Computed values

According to PBE, AlB2-type NbB2 has a mean atomic volume of 9.3 Å3/atom.
At the r²SCAN+rVV10 level, LiInO2 [I41/amd, No. 141] shows a mean atomic volume of 10.8 Å3/atom.
At the GFN1-xTB (tight binding) level, fcc Ir [Fm-3m, No. 225] shows a mean atomic volume of 15.2 Å3/atom. When it is measured, the volume is 14.15 Å³/atom (diffraction).
At the PBEsol level, rock-salt NaF shows a G_Hill of 32.22 GPa, a polycrystalline Young's modulus (Hill) of 79.57 GPa, a single-crystal elastic constant C11 of 105.8 GPa, a single-crystal elastic constant C12 of 22.15 GPa, a single-crystal elastic constant C44 of 27.03 GPa and a highest phonon frequency at q = 0 for the cell used in the calculation of 285.1 cm^-1. Experiment gives NaF (Fm-3m) a shear modulus of 31.4 GPa (298 K, ultrasonic pulse superposition), a Young's modulus of 76 GPa, a C11 of 97 GPa (cubic, single crystal, 298 K), a C12 of 25 GPa (rock-salt) and a C44 of 28.22 GPa.